Calculated properties

| compound | symmetry | system | functional | remark | highest-frequency Γ mode without LO–TO splitting [cm^-1] | lab value |
|---|---|---|---|---|---|---|
| InAl4P5 | R3m | at 3 GPa | DFT (PBEsol) | without LO-TO splitting | 482 | - |
| ZrTa2Si2 | P4/mbm, tetragonal | - | DFT (PBEsol) | without LO-TO splitting | 459 | - |
| LiCu2Si | Fm-3m, cubic | - | r2SCAN meta-GGA | without LO-TO splitting | 441 | - |
| KAuH2 | R-3m, rhombohedral | - | DFT-LDA | doubtful: it relaxed to a cell whose proportions differ from the given one's by over 8%; without LO-TO splitting | 2194 | - |
| ordered Hg0.25Zn0.75Se0.5Te0.5 | P3m1, trigonal | -1.5% axial strain in the [11-20] direction | r2SCAN meta-GGA | without LO-TO splitting | 216 | - |
| FePdAl2 | P4/mmm, tetragonal | - | r2SCAN meta-GGA | without LO-TO splitting | 443 | - |
| AuCu3Zn4 | P4/mmm, tetragonal | sheared by +4.5% between the [100] and [001] axes | PET-OMat-S (machine-learned potential) | without LO-TO splitting | 210 | - |
| GaSb3Se3Te3 | Pm, monoclinic | in the InSb3Se3Te3 lattice | r²SCAN+rVV10 | without LO-TO splitting | 213 | - |
| Ba3BiO | Pm-3m, cubic | - | PET-OMAD-S (machine-learned potential) | without LO-TO splitting | 195 | - |
| BeCd2ZnTe4 | R3m, rhombohedral | - | PET-MAD-S 1.6 (machine-learned potential) | without LO-TO splitting | 465 | - |
| FeCr2S4 | C2/m, monoclinic | under biaxial strain of -2.4% in the (001) plane, other dimensions fixed | DFT (PBEsol) | without LO-TO splitting | 471 | unstrained FeCr2S4 (cubic spinel, Fd-3m): highest zone-centre phonon = 380 cm⁻¹ (single crystal, FIR reflectivity) |
| CaCu | Pm-3m | - | PET-OMat-S (machine-learned potential) | without LO-TO splitting | 157 | - |
| Na2HgSiS4 | I-42m, tetragonal | in the Na2HgSiSe4 lattice | r2SCAN meta-GGA | without LO-TO splitting | 470 | - |
| Ga3Al2BN6 | P3m1 | - | HSE06 hybrid DFT | without LO-TO splitting | 1158 | - |
| CuGa3As2Se2 | P-4m2, tetragonal | under 3 GPa | r2SCAN meta-GGA | without LO-TO splitting | 289 | - |
| LaY2Cd | Pmm2, orthorhombic | - | r2SCAN meta-GGA | without LO-TO splitting | 138 | - |